DFT results

Ta2Si (P4/nmm), no spin by r²SCAN => ρ 13.05 g/cm³, cohesion energy 7.11 eV/atom, density of states at the Fermi energy 0.578 per eV per atom; vs lab value: Ta2Si (tetragonal, I4/mcm): density = 13.54 g/cm³ (X-ray density)
monoclinic CuNbO3 (C2/m) by r2SCAN+rVV10 => ρ 5.11 g/cm³, ΔE vs. competing phases 52 meV atom⁻¹, cohesion energy 6.03 eV/atom
orthorhombic Ni22Ge7S4 (Amm2) by r2SCAN+rVV10 (remark: the magnetic order is undecided) => net spin moment 0.01 μ_B/atom
hexagonal Ti12Ta6Sn5C12Sb4 (P-62m) by r²SCAN => B_0 122 GPa
tetragonal Ti4Ge4AsTe3 (P4mm) by r²SCAN => ρ 6.95 g/cm³, ΔE vs. competing phases 73 meV atom⁻¹, cohesion energy 4.24 eV/atom, density of states at the Fermi energy 0.31 per eV per atom
Bi4Si3O12 (I-43d) by HSE06 => computed minimum direct energy gap 5.40 eV, computed E_g^SOC 4.73 eV; vs lab value: optical gap = 4.35 eV (single crystal, transmission cut-off wavelength)
orthorhombic TaMoFeCoSi2(120) (Pmn21) by PET-MAD, on structures that it relaxed and DFT didn't (remark: on (120), next to Co, Fe, Mo, Si and Ta) => dissociative adsorption barrier of gas-phase N2 (MLIP, on MLIP-relaxed structures) 0.11 eV, energy barrier for N2(ads) dissociation from a machine learning force field (MLFF), with structures optimised by the same model 0.99 eV, transition-state energy for N2 dissociation (MLIP energies and geometries) 0.11 eV, co-adsorption energy of neighbouring N2 fragments from a machine-learning interatomic potential at its own optimised geometries -1.34 eV
monoclinic Cs2Sc3O2N2 (P21/m) by r²SCAN => ρ 2.72 g/cm³, ΔE vs. competing phases 30 meV atom⁻¹, cohesion energy 5.43 eV/atom, density of states at the Fermi energy 0.20 per eV per atom
monoclinic Ba4Sr2C9(001) (C2/m) by the study of adsorption in HSE06 (starting from r2SCAN's structures) => O adsorption energy (HSE06) 0.14 eV, S adsorption energy (HSE06) -1.71 eV, oxygen adsorption energy minus sulfur adsorption energy with the HSE06 hybrid functional 1.85 eV
HgCd3In8Se16 (P-42m) by r2SCAN+rVV10 => ρ 5.64 g/cm³, ΔE vs. competing phases 4 meV atom⁻¹, cohesion energy 3.14 eV/atom
trigonal Cu3Sc5In2S10 (P3m1) by r2SCAN+rVV10 => enthalpy of formation -1.51 eV/atom
orthorhombic TlScO3 (Ibca), point defect V_O^×, in the oxygen-rich limit by r²SCAN => formation enthalpy 2.70 eV